Fe₂SeS (P6̄m2) (same cell size and shape as Ti₂SeS) was studied in PET-OMat-S (machine-learned potential) (remark: without LO-TO splitting), where its highest phonon wavenumber at q = 0 (without LO–TO splitting) equals 231 1/cm.
Within DFT-LDA, boron phosphide (P6̄m2) (biaxial ε_∥ = -1%, (0001) plane) (remark: without LO-TO splitting) is found to have a highest phonon wavenumber at q = 0 (without LO–TO splitting) of 1030 1/cm. Experimentally, unstrained BP (zinc blende, F-43m) has a highest zone-centre phonon of 794 cm⁻¹ (300 K, Raman scattering).
LuPd₄P₂ (P4₂/mnm) was studied in SevenNet-l3i5 (machine-learned potential) (remark: without LO-TO splitting), where its highest phonon wavenumber at q = 0 (without LO–TO splitting) equals 335 1/cm.
An isolated sheet of InAlO₃ was studied in DFT (PBEsol) (remark: without LO-TO splitting), where its highest phonon wavenumber at q = 0 (without LO–TO splitting) equals 664 1/cm.
zinc-blende gallium(III) arsenide (uniaxial [001] strain of -2%) was studied in Tersoff (force field) (remark: without LO-TO splitting), where its highest phonon wavenumber at q = 0 (without LO–TO splitting) equals 355 1/cm. Measurements on unstrained GaAs (F-43m) find a highest zone-centre phonon of 269.1 cm⁻¹ (polycrystal, 295 K, micro-Raman).
Na₂PdC₂ (P3̄m1) (biaxial ε_∥ = +2%, (0001) plane) was studied in DFT (PBEsol) (remark: without LO-TO splitting), where its highest phonon wavenumber at q = 0 (without LO–TO splitting) equals 1842 1/cm. Experiment gives unstrained Na2PdC2 (P-3m1) a highest zone-centre phonon of 1862 cm⁻¹ (powder, Raman).
Within DFT (PBEsol), K₄CdP₂ (R3̄m) (uniaxial [112̄0] strain of -1.6%) (remark: without LO-TO splitting) is found to have a highest phonon wavenumber at q = 0 (without LO–TO splitting) of 344 1/cm. When unstrained K4CdP2 (R-3m) is measured, the highest zone-centre phonon is 355 cm⁻¹ (powder, far-infrared absorption).
WSiC₂ (P3m1) (+2.25% biaxial (0001) strain at constant perpendicular cell length) was studied in PET-OMat-S (machine-learned potential) (remark: without LO-TO splitting), where its highest phonon wavenumber at q = 0 (without LO–TO splitting) equals 712 1/cm.
Pb₃S₂Se (Immm) was studied in PET-MAD-S 1.6 (machine-learned potential) (remark: without LO-TO splitting), where its highest phonon wavenumber at q = 0 (without LO–TO splitting) equals 200 1/cm.
Within PET-OMat-S (machine-learned potential), NiSi2 (P4/mmm) (remark: without LO-TO splitting) is found to have a highest phonon wavenumber at q = 0 (without LO–TO splitting) of 479 1/cm.
Within DFT (PBEsol), Ni3Si (Pm-3m) (+3.6% biaxial strain in the (111) plane) (remark: without LO-TO splitting) is found to have a highest phonon wavenumber at q = 0 (without LO–TO splitting) of 316 1/cm.
GeSi₃ (R3m) (biaxial ε_∥ = -1.2%, (0001) plane) was studied in Tersoff (force field) (remark: without LO-TO splitting), where its highest phonon wavenumber at q = 0 (without LO–TO splitting) equals 533 1/cm. When Si0.75Ge0.25 (diamond-type random alloy, Fd-3m) is measured, the highest zone-centre phonon is 502 cm⁻¹ (film, 300 K, Raman scattering).